First-principles data

* Al2B2AsP3 in Pm, No. 6: SevenNet-l3i5 (machine-learned potential) volume 16.1 Å³/atom
* Rh in P63/mmc, +2% biaxial strain in the (0001) plane: vdW-DF2 volume 15.8 Å³/atom [measured: unstrained Rh (Fm-3m): volume = 13.75 Å³/atom (diffraction)]
* LiCaBr3 in R3c, No. 161: rev-vdW-DF2 volume 27.8 Å³/atom
* PtNiSi in P3m1, No. 156, uniaxially strained by +3.6% along [1-100]: HSE06 volume 13.3 Å³/atom
* YZn3Sb3 in P6_3/mmc, No. 194: HSE06 volume 26.5 Å³/atom
* Sc3AlC in P63/mmc: PBEsol volume 18.1 Å³/atom
* Al4SeS3 in Cm: MACE-MPA-0+D3(BJ) (machine-learned potential) volume 22.3 Å³/atom
* BaPbMo2O6 in Fm-3m: HSE06 volume 12.8 Å³/atom
* MnS2 in R-3m, No. 166, biaxial ε∥ = +1.2%, (0001) plane: rVV10 volume 20.2 Å³/atom [measured: unstrained MnS2 (Pa-3): volume = 18.76 Å³/atom (diffraction)]
* Sc2Pt3Zn in P-3m1, No. 164: HISS+SOC volume 16.5 Å³/atom
* RbHI2 in I4/mcm, No. 140: SevenNet-0 (machine-learned potential) volume 43.5 Å³/atom
* Ta5V in P2/m: r2SCAN volume 17.3 Å³/atom
* Re2MoS5Se in Cm: r2SCAN+D3(BJ) volume 18.3 Å³/atom
* rock-salt InN, uniaxially strained by -0.5% along [111]: PBEsol volume 12.5 Å³/atom [measured: unstrained InN (P63mc): volume = 15.39 Å³/atom (diffraction)]
* Cu3S2Se in R3m, No. 160: SevenNet-0 (machine-learned potential) volume 18.7 Å³/atom
* V in Pm-3n: r2SCAN+rVV10 volume 13.4 Å³/atom [measured: V (Im-3m): volume = 13.85 Å³/atom (diffraction)]
* ZrSn3O8 in Pmmm, No. 47: PET-OMAD-S (machine-learned potential) volume 12.3 Å³/atom
* weberite Sr2Sb2O7, biaxial ε∥ = -2.4%, (001) plane: r2SCAN volume 13.2 Å³/atom
* PtNi in R-3m, No. 166: PBEsol volume 13.0 Å³/atom
* Pb5CdS5Se in P3m1, No. 156, uniaxially strained by +2% along [0001]: PBEsol volume 25.2 Å³/atom
* AgAlS2 in P3m1: PET-MAD-S 1.6 (machine-learned potential) volume 18.4 Å³/atom [measured: volume = 18.14 Å³/atom (diffraction)]
* InGaAl2Sb4 in Cm, No. 8: MACE-MPA-0 (machine-learned potential) volume 31.3 Å³/atom
* La4NiIn3 in Pmm2, No. 25: PBEsol volume 28.9 Å³/atom
* AlZn3 in R-3m, No. 166: PET-OMat-S (machine-learned potential) volume 15.5 Å³/atom
* Mg2HgZn3Te6 in P3m1, No. 156: PBEsol volume 30.7 Å³/atom
* Ag3VS2Te2 in Cmm2: PBEsol volume 27.6 Å³/atom
* YAuSi in P-62m, No. 189: HSE06 volume 19.6 Å³/atom [measured: YAuSi (P63mc): volume = 20.03 Å³/atom (diffraction)]
* Hg2GeO4 in Fddd, No. 70: PBEsol volume 14.7 Å³/atom [measured: volume = 14.35 Å³/atom (diffraction)]
* BeSe in P4_2/mnm, No. 136, uniaxially strained by +1% along [001]: r2SCAN volume 18.1 Å³/atom
* MgBi2O4 in C2/m, No. 12: PBEsol volume 14.8 Å³/atom
* ScCoFeGe2 in I-4m2, No. 119, biaxial ε∥ = -0.75%, (001) plane: HSE06 volume 14.4 Å³/atom
* TaVPd2 in P4mm: r2SCAN+SOC volume 15.3 Å³/atom